Calculated properties

According to WC, Cd3Be3SSe5 [P3m1] has a hole mass (harmonic mean over directions) of 0.420 m_e.
At the PBEsol level, Li2CaSiO4 [I-42m] (at 5 GPa) shows a theoretical smallest direct gap of 6.166 eV.
According to PBEsol, HAuO2 [No. 205] has a density of 10.29 g/cm³, a mean distance to the nearest neighbour of 1.460 Å, a lattice constant a of 5.295 Å and a mean distance from the Au site to its 6 nearest neighbours of 2.184 Å.
According to r2SCAN+D3(BJ), ordered InSe0.75S0.25 [No. 8] has a theoretical band gap of 0.94 eV.
At the GW (G0W0 from PBE) level, zinc-blende AlAs [No. 216] shows a theoretical smallest direct gap of 3.128 eV. In the lab, it shows a smallest direct gap of 3.14 eV (zincblende, 300 K, transmission).
At the PBE level, GaAlO3 [No. 8] (under 10 GPa) shows a longest distance from Ga to its first shell of neighbours of 2.031 Å and a change in volume of -5.266 %.
According to PBEsol, melilite-type Sr2MgGe2O7 has a theoretical band gap of 3.64 eV.
At the GLLB-SC level, ordered WS0.75Se1.25 [No. 156] (ordered P3m1 structure with 25% unlike-atom pairs) shows a theoretical band gap of 0.70 eV.
According to WC, ZrW2MoN4 [No. 156] has a density of states within about 0.2 eV of the Fermi level of 0.372 states/eV per atom.
According to PBEsol, Al5P2As2Sb [No. 44] has a theoretical band gap of 0.84 eV.
According to r2SCAN, cubic AlSb has a shear modulus (Hill average) of 32.33 GPa, a Young's modulus (Hill average) of 81.30 GPa, an elastic constant C11 of 86.01 GPa, an elastic constant C12 of 40.73 GPa and an elastic constant C44 of 41.06 GPa. Experimentally, it has a shear modulus of 31.9 GPa, a Young's modulus of 83 GPa (polycrystal, 298 K), a C11 of 89.39 GPa (sphalerite, 300 K, ultrasonic wave propagation), a C12 of 44.27 GPa (single crystal, 300 K) and a C44 of 41 GPa.
At the r2SCAN level, FeSeO3F [No. 14] shows a largest spin moment on one atom of 4.160 μB.
At the PBEsol level, InAl2As3 [P3m1] shows a bulk modulus of 66 GPa.
According to PET-OMAD-S (machine-learned potential), LaPt5 [No. 191] (+1.6% uniaxial deformation along [1-100]) has a volume of 18.5 Å³ per atom. When unstrained LaPt5 (P6/mmm) is measured, the volume is 18.42 Å³/atom (diffraction).
According to SevenNet-0 (machine-learned potential), Sn2PbSeTe2 [No. 156] has a lowest optical phonon at the zone centre (negative if imaginary) of 11.56 cm⁻¹.
According to MACE-MPA-0 (machine-learned potential), TlGaPAs [P3m1] (-2% uniaxial strain along [0001]) has a volume of 25.6 Å³ per atom.
According to EAM (force field), WCu [No. 221] has a volume of 14.0 Å³ per atom.
According to r2SCAN, a freestanding sheet of TiZr2S6 (uniaxially strained in-plane by -1.2%, normal to a shortest lattice vector) has a theoretical band gap of 0.80 eV.
According to r2SCAN, RuCoNi2Si8 [No. 10] (under biaxial strain of -3% in the (001) plane, other dimensions fixed) has a theoretical band gap of 0.00 eV.
At the PBE level, Sc2SeTe2 [No. 187] (under biaxial strain of +2% in the (0001) plane, other dimensions fixed) shows a theoretical band gap of 0.00 eV.
According to PBE, Sr3ZrTi2O9 [No. 123] ((001) plane strained biaxially by +1.6%) has an energy relative to the unstrained cell of 6.789 meV/atom and a mean in-plane stress, positive in tension of 5.147 GPa.
At the PBE+D3(BJ) level, ZrNI [No. 166] shows a volume of 20.6 Å³ per atom.
At the PET-MAD-S 1.6 (machine-learned potential) level, Sn2Si3 [C2/m] (+2.4% shear strain between [001] and [010]) shows an energy relative to the unstrained cell of 1.888 meV/atom and a shear stress of 1.032 GPa.
At the PBEsol level, GaAl2P2N [Imm2] (remark: doubtful) shows a static permittivity of 13.7.
At the SevenNet-l3i5 (machine-learned potential) level, WTaFe2 [No. 225] shows a longitudinal speed of sound in a polycrystal of 4.303 km/s, a transverse speed of sound in a polycrystal of 1.411 km/s and an elastic Debye temperature of 198.3 K.
At the r2SCAN level, TaTiSi4 [No. 38] shows a density of states within about 0.2 eV of the Fermi level of 0.388 states/eV per atom.
According to PET-OMat-S (machine-learned potential), HfTiOs2As2 [No. 38] has a lowest optical phonon at the zone centre (negative if imaginary) of 23.10 cm⁻¹.
At the PBE+D3(BJ) level, Ge3Si3N8 [C2] (remark: doubtful: it includes the strain energy of another functional's geometry) shows an energy of formation of -0.69 eV per atom.
At the r2SCAN level, NbPI [No. 187] (remark: doubtful: it includes the strain energy of another functional's geometry) shows an energy of formation of -0.24 eV per atom.
At the PET-MAD-S 1.6+D3(BJ) (machine-learned potential) level, LiLaBr4 [R-3m] shows a lowest optical phonon at the zone centre (negative if imaginary) of -153.4 cm⁻¹.
At the PBE level, monoclinic ZrO2 ((001) plane strained biaxially by +2%) shows a mean electron mass of 1.49 electron masses.
According to mBJ, MgSnZn2O4 [No. 111] (-1.6% uniaxial deformation along [001]) has a mean electron mass of 0.64 electron masses.